DFT results

hexagonal Cr1 Sn2 in P6₂22
functional: LAK
calculated band gap: 0.00 eV

orthorhombic Pt3 Rh4 in Imm2
functional: PBEsol+DMFT
largest lasting moment of a d shell in the paramagnet: 0.198 μB
largest instantaneous moment of a d shell: 1.319 μB
mass enhancement of the quasiparticles: 1.162

cubic silver orthovanadate in P-43m
functional: optPBE-vdW
calculated band gap: 0.34 eV

hexagonal Bi2 Ti6 Zn1 in P-62m
functional: AM05
density of states within about 0.2 eV of the Fermi level: 0.748 states/eV per atom

monoclinic Ag1 Li1 O4 W1 in C2, ordered C2 structure
functional: DFT (PBEsol)
remark: doubtful: the gap is so narrow that the bands may be inverted
mean electron mass: 2.62 m_e

ScGaAl2O6 in P-3m1, +3% uniaxial strain along [0001], other dimensions held
functional: DFT (PBEsol)
energy relative to the unstrained cell: 8.598 meV/atom
uniaxial stress, positive in tension: 9.439 GPa

In2O3 in C2/m
functional: DFT (r2SCAN)
calculated smallest direct gap: 1.292 eV
measured: In2O3 (cubic, Ia-3): band gap 2.8 eV

trigonal As2 Co1 Rh1 in P-3m1
functional: PET-OMat-S (machine-learned potential)
energy of formation: -0.32 eV/atom

monoclinic Li2 O3 U1 in C2/m
functional: DFT (PBEsol)
lowest optical phonon at the zone centre (negative if imaginary): -41.95 cm⁻¹

trigonal Al1 Ba1 Ir1 O6 in P-31c
functional: DFT (PBEsol)
volume: 14.2 Å³/atom

tetragonal K2 N4 Ti1 W1 in I-4
functional: WC
volume: 17.3 Å³/atom

cubic Co2 Mg1 in Fd-3m
functional: DFT (PBEsol)
net moment: 0.95 μB/atom

orthorhombic B4 Co1 Cu3 Fe4 in Amm2
functional: DFT (PBEsol)
net moment: 0.67 μB/atom

trigonal Ca2 Mn1 S3 in P-3m1
functional: DFT (PBEsol)
remark: not the ground state; without LO-TO splitting
top optical phonon: 322 cm-1

tetragonal Be1 Ca1 O2 in I-42d
functional: DFT (LDA)
onset of strong absorption (10 per μm): 5.717 eV
reflectance at 589 nm: 10.83 %
refractive index at 589 nm: 1.981
extinction coefficient at 589 nm: 0.000
refractive index at 193 nm: 2.552
extinction coefficient at 193 nm: 0.651

tetragonal Al1 B4 N5 in I-4, uniaxial strain ε = -1.5% along [001]
functional: GFN1-xTB (tight binding)
volume: 6.8 Å³/atom

trigonal As5 Ga1 Se6 Te3 in P3m1, -1.5% equibiaxial strain in (0001)
functional: r2SCAN+D3(BJ)
energy relative to the unstrained cell: 4.128 meV/atom
mean in-plane stress, positive in tension: -1.830 GPa

tetragonal Fe1 Ga2 Zr2 in P4/mbm, with the lattice vectors of FeTi₂Ga₂
functional: DFT (r2SCAN)
mean distance to the nearest neighbour: 2.488 Å
mean distance from the Zr site to its 6 nearest neighbours: 2.654 Å

tetragonal strontium orthostannate in P4₂/ncm, uniaxial strain ε = -1% along [001]
functional: PET-OMAD-S+D3(BJ) (machine-learned potential)
energy relative to the unstrained cell: 0.717 meV/atom
uniaxial stress, positive in tension: -1.554 GPa

Hf₂CS MAX phase in P6₃/mmc
functional: DFT (r2SCAN)
density: 11.27 g/cm³
mean distance to the nearest neighbour: 2.377 Å
lattice constant a: 3.374 Å
lattice constant c: 11.99 Å
mean distance from the S site to its 6 nearest neighbours: 2.656 Å
measured: a = 3.36, c = 11.99 Å (MAX phase)

tetragonal Co1 La2 Ni4 Si3 in P-4m2
functional: SevenNet-l3i5 (machine-learned potential)
volume: 15.9 Å³/atom

C2H4O2SSe in Pc
functional: rVV10
volume: 11.6 Å³/atom
measured: volume 11.87 Å³/atom (173 K, diffraction)

monoclinic Cu1 Te4 Ti2 in C2/m
functional: r2SCAN+rVV10
density of states within about 0.2 eV of the Fermi level: 0.706 states/eV per atom

C3FN in P21/m, at 3 GPa
functional: r2SCAN+D3(BJ)
mean electron mass: 1.16 m_e

triclinic C₃H₅N₉ in P-1
functional: rVV10
volume: 9.7 Å³/atom
measured: volume 9.92 Å³/atom (150 K, diffraction)

tetragonal Ca2 Fe1 Ni3 P4 in P-4m2
functional: PET-OMat-S (machine-learned potential)
remark: not the ground state
energy of formation: -0.79 eV/atom

Cs2KVF6 in Fm-3m
functional: SCAN
density of states within about 0.2 eV of the Fermi level: 0.828 states/eV per atom
spin polarisation near the Fermi level: 100 %
largest spin moment on one atom: 1.866 μB

tetragonal Ba5 O1 S1 Sb2 in P4/mmm
functional: MVS
mean electron mass: 0.30 m_e

Ta₇Co₆ μ phase, +0.5% equibiaxial strain in (0001)
functional: DFT (PBEsol)
volume: 13.9 Å³/atom

Ba2Au2Zn in C2/m, +0.8% biaxial strain in the (001) plane
functional: DFT (r2SCAN)
longest distance from Ba to its first shell of neighbours: 3.581 Å
strain normal to the (001) plane: -0.993 %

rhombohedral Pd3 Pt5 in R-3m
functional: hybrid DFT (HSE06)
density of states within about 0.2 eV of the Fermi level: 0.890 states/eV per atom

monoclinic C₁₈H₈N₄O₂ in C2/m
functional: rVV10
remark: doubtful
mean electron mass: 1.32 m_e